First-principles data

When LiMnPO4 (Pnma) is calculated with GGA-PBEsol, the ε$_s$ is 10.3.

We ran revPBE+D3 on MgGa2S4 (C2/c) and found that its ε$_s$ is 10.3.

Experimentally, KBr (Fm-3m) has a static permittivity of 4.9 (B1, 10^2 to 10^10 Hz). We ran RPBE on rock salt KBr (Fm-3m) and found that its ε$_s$ is 6.7.

When SnSe (Pnma) is measured, the static permittivity is 45 (orthorhombic, distorted NaCl). We ran HSE on orthorhombic SnSe (Pnma) and found that its ε$_s$ is 27.4.

Experimentally, BaTe4O9 (phase not stated) has a static permittivity of 17.5 (ceramic, microwave frequency (GHz)). When monoclinic BaTe$_4$O$_9$ (C2/c) is calculated with r2SCAN+D4, the ε$_s$ is 18.2.

Measurements on AgGaS2 (I-42d) find a static permittivity of 8.41 (average over crystal directions). We ran r2SCANh on chalcopyrite AgGaS$_2$ (I-42d) and found that its ε$_s$ is 8.6.

When Ba2GdNbO6 (I4/m) is measured, the static permittivity is 40 (Hakki-Coleman resonator). We ran PBE0 on tetragonal Ba$_2$GdNbO$_6$ (I4/m) and found that its ε$_s$ is 49.2.

We ran revPBE on orthorhombic BaFeF$_4$ (Cmc2$_1$) and found that its ε$_s$ is 15.8.

Measurements on C (Fd-3m) find a static permittivity of 5.5 (diamond, undoped). When diamond (C) is calculated with r2SCAN+D3, the ε$_s$ is 5.8.

In the lab, HgSb4S8 (C2/c) shows a static permittivity of 27 (livingstonite, single crystal, in the basal plane, 295 K, at microwave frequency, natural crystal, microwave dielectric spectroscopy). We ran r²SCAN on livingstonite HgSb$_4$S$_8$ and found that its ε$_s$ is 30.6.

In the lab, MnNb2O6 (Pbcn) shows a static permittivity of 20.9 (ceramic, at 6.8 GHz). When columbite MnNb$_2$O$_6$ is calculated with B3LYP, the ε$_s$ is 24.7.

Experimentally, Nd2Ti2O7 (P21) has a static permittivity of 36 (ceramic, microwave). We ran r2SCANh on layered perovskite Nd$_2$Ti$_2$O$_7$ and found that its ε$_s$ is 35.3.

Measurements on YVO4 (I41/amd) find a static permittivity of 11.03 (polycrystal, microwave TE01δ resonator). When zircon-type YVO$_4$ is calculated with r²SCAN, the ε$_s$ is 11.2.

In the lab, Mg4Ta2O9 (P-3c1) shows a static permittivity of 10 (ceramic, microwave frequency). When corundum-type Mg$_4$Ta$_2$O$_9$ is calculated with r2SCAN+D3, the ε$_s$ is 11.6.

In the lab, LiH (Fm-3m) shows a static permittivity of 12.9 (298 K, 7Li isotope). We ran revPBE on rock salt LiH and found that its ε$_s$ is 15.5.

Experimentally, Si (Fd-3m) has a static permittivity of 11.9 (DC). We ran DFT-LDA on diamond cubic Si (Fd-3m) and found that its ε$_s$ is 13.3.